Simulation summary

Q: What does PBEsol give for Fe1 Hg1 Pt2 (No. 123)?
A: The polycrystalline longitudinal elastic wave velocity vl is 3.902 km/s, the aggregate shear-wave velocity VS is 1.781 km/s and the Debye temperature from elastic constants is 240.6 K.

Q: What does HSE06 give for F6 Sc1 Tl1 (No. 148) (at 15 GPa)?
A: The theoretical band gap is 6.3 eV.

Q: What does AM05 give for Li1 Na1 Rb2 Se2 (No. 115) (using the Rb₂NaLiS₂ cell parameters)?
A: The theoretical band gap is 2.7 eV.

Task: estimate the HSEsol result for VCuAs (P4/nmm).
Answer: theoretical band gap 0.0 eV

Task: estimate the PBEsol result for Au2 Mg1 Si1 Te4 (No. 121).
Answer: theoretical band gap 0.0 eV

Q: What does PET-OMat-S (machine-learned potential) give for β-tungsten monoboride (+2.4% [010] uniaxial strain) (remark: without LO-TO splitting)?
A: The highest phonon wavenumber at q = 0 (without LO–TO splitting) is 656 1/cm.

Q: What does r2SCAN give for F1 Pt1 Sr1 (No. 166)?
A: The formation energy is -2.5 eV/atom.

Q: What does r²SCAN+SOC give for Br4 In2 Na1 Rb1 (No. 10)?
A: The average volume per atom is 36 Å³/atom.

Q: What does MACE-MPA-0 (machine-learned potential) give for lutetium orthoaluminate (No. 74)?
A: The average volume per atom is 10 Å³/atom.

Q: What does HLE16 give for Cd3 Mg1 S2 Te2 (No. 38)?
A: The electron effective mass is 0.23 m_0.

Task: estimate the HISS+SOC result for Bi1 Ca1 Se3 (No. 12).
Answer: average volume per atom 31 Å³/atom

Task: estimate the r2SCAN result for 4H-metallic silver (+1.2% [112̄0] uniaxial strain).
Answer: lattice parameter a 2.908 angstrom, lattice parameter c 9.416 angstrom, density 10.30 g/cc, average nearest-neighbor distance ⟨dNN⟩ 2.894 angstrom, minimum distance from Ag to its nearest neighbors 2.894 angstrom and first-shell Ag bond distance (max.) 2.945 angstrom
Experimentally, unstrained Ag (Fm-3m) has a density of 10.5 g/cm³ (pure). Experimentally, unstrained Ag (P63/mmc) has a = 2.886, c = 10 Å (diffraction).

Q: What does HSE06 give for As1 Ga2 Sb1 (No. 122)?
A: The theoretical direct gap Eg,dir is 0.915 eV.
Measurements on GaAs0.5Sb0.5 (alloy, F-43m) find a band gap of 0.81 eV.

Task: estimate the HSE06 result for B2 NiMn (+1.5% [001] uniaxial strain).
Answer: average volume per atom 13 Å³/atom
Measurements on unstrained NiMn (Pm-3m) find a volume of 13.23 Å³/atom (diffraction).

Task: estimate the LDA result for ScNi4Ga (Cmmm).
Answer: average volume per atom 12 Å³/atom

Q: What does HSE06 give for As1 Nb3 P5 Ta2 V1 (No. 8) (remark: doubtful: it includes the strain energy of another functional's geometry)?
A: The mixing energy relative to Ta₂Nb₄AsP₅ and Ta₂V₄AsP₅ in the Cm structure is 17.59 meV atom⁻¹.

Task: estimate the r2SCAN result for CaRhZn (Imma).
Answer: electron-phonon resistivity at 300 K 26 μΩ cm

Task: estimate the PBEsol result for Hg1 Ru1 Zr2 (No. 123).
Answer: elastic modulus C13 118.8 GPa, elastic modulus C33 182.8 GPa, elastic modulus C44 38.36 GPa, νH 0.363, polycrystalline longitudinal elastic wave velocity vl 4.382 km/s and aggregate shear-wave velocity VS 2.034 km/s

Q: What does r²SCAN+SOC give for Al1 Mg1 Pt2 Sr1 (No. 119) (using the CaMgPt₂Al cell parameters)?
A: The electronic density of states near the Fermi level (within about 0.2 eV) is 0.367 states/eV per atom.

Q: What does HSE06 give for C1 Ge6 Sn1 (No. 156)?
A: The average volume per atom is 21 Å³/atom.

Q: What does HISS give for Br2 Pb2 S1 (No. 166)?
A: The theoretical band gap is 2.3 eV.

Q: What does HSE12s+SOC give for Ag2 Li1 Si1 (No. 225)?
A: The average volume per atom is 15 Å³/atom.

Q: What does MEAM (force field) give for Pt2Mo-type VNi2 (Immm) (+0.8% biaxial strain in the (010) plane) (remark: doubtful: it relaxed to a cell whose proportions differ from the given one's by over 8%)?
A: The wavenumber of the lowest-lying optical phonon at the Brillouin zone centre (negative if imaginary) is 210.8 1/cm.

Q: What does PBEsol give for Ir2 Y3 Zn1 (No. 123) (using the Y₃Ir₂Au cell parameters)?
A: The ħω_p (directional average) is 4.191 eV, the intraband plasma frequency ωp (E ∥ ab) is 4.592 eV, the c-axis unscreened plasma energy is 3.246 eV, the bulk resistivity × MFP, directional mean is 14.10 10⁻¹⁶ Ω m², the ρλ perpendicular to the c-axis is 11.79 10⁻¹⁶ Ω m² and the ρ0 × λ (∥ c) is 23.17 10⁻¹⁶ Ω m².